crystal  space group  functional  remark  total magnetic moment per atom [μB per atom]  measured
Ni10Pd2Sn3Te2  I4mm  r²SCAN  -  0.00  -
RhPt5Sn2  I4mm  r²SCAN  -  0.00  -
Sc2Ir5GeB2  P4/mbm  r²SCAN  -  0.00  -
monoclinic SrCaH7B  P2_1/c  r²SCAN  -  0.00  -
cubic TaHf3  Fm-3m  r²SCAN  -  0.04  -
cubic HgCu  Pm-3m  r²SCAN  -  0.00  -
Hg3Cd  P63/m  r²SCAN  -  0.00  -
tetragonal Cu2USi2  I4/mmm  r²SCAN  -  0.00  saturation moment per atom 0.35 μB (single crystal, 2 K, magnetisation)
rhombohedral Cs2I2O3  R3m  r2SCAN+rVV10  -  0.00  -
monoclinic Re2PI3  P2_1  r2SCAN+rVV10  -  0.00  -
monoclinic Zn3Ni4Co2  P2/m  r²SCAN  -  0.00  -
VPt  P4/mmm  GGA-PBE  -  0.00  -
orthorhombic AlRuAc2  Pmmn  r2SCAN+rVV10  -  0.00  -
cubic Ti2SrBaO6  Fm-3m  r²SCAN  -  0.00  -
tetragonal IrOsThSi2  P4/nmm  r²SCAN  -  0.00  -
orthorhombic ZnCaSrF6  Cmcm  r²SCAN  -  0.00  -
Na2Lu6Pd5Ag2  I4/mmm  r2SCAN+rVV10  -  0.00  -
tetragonal NbO2F  P4/mmm  r2SCAN+rVV10  -  0.00  -
tetragonal MgBiSbO6  P4_2nm  r²SCAN  -  0.00  -
hexagonal Cu5Pd  P-6m2  GGA-PBE  -  0.00  -
orthorhombic LaBaLi2Ge3  Cmcm  GGA-PBE  -  0.00  -
orthorhombic Rb2B9C2N7  Cmcm  r²SCAN  -  0.00  -
Na7Dy3Cl16  P-1  r²SCAN  4f moments left out  0.00  -
trigonal Eu2O2I  P-3m1  r²SCAN  the magnetic order is undecided  2.60  -